At the r2SCAN meta-GGA level, GaKSe2 (C2/c) (biaxially strained by +0.8% in the (001) plane) shows a volume of 31 Å³/atom.
In experiments on Cu2O (Pn-3m), the volume is 12.96 Å³/atom (diffraction). According to PBEsol+U, red copper oxide (Pn-3m) has a volume of 12 Å³/atom.
At the r2SCAN meta-GGA level, BaGaH5 (P21) shows a volume of 14 Å³/atom.
According to BEEF-vdW, Cu2BaTe2 (P-3m1) has a volume of 29 Å³/atom.
According to BLYP+D3(BJ)-ATM, cadmium diarsenide (I4122) has a volume of 25 Å³/atom.
According to HSE06 hybrid DFT, Cd3Te2Se (Cm) has a volume of 33 Å³/atom.
At the MACE-MPA-0 (machine-learned potential) level, Sn3La6O2 (I4/mmm) shows a volume of 29 Å³/atom.
According to DFT (PBEsol), Mg2SbH (P4/nmm) has a volume of 18 Å³/atom.
In the lab, AgGaSe2 (I-42d) shows a volume of 24.42 Å³/atom (diffraction). According to SOGGA, chalcopyrite silver selenogallate (I-42d) has a volume of 24 Å³/atom.
According to CHGNet 0.3.0 (machine-learned potential), PbVO2 (R-3m) (+3% [1-100] uniaxial strain) has a volume of 15 Å³/atom.
At the AM05 level, CuIn (P63/mmc) (under an applied pressure of 10 GPa) shows a volume of 17 Å³/atom.
At the HSE12s+SOC level, V2HfSrO8 (C2/m) shows a volume of 15 Å³/atom.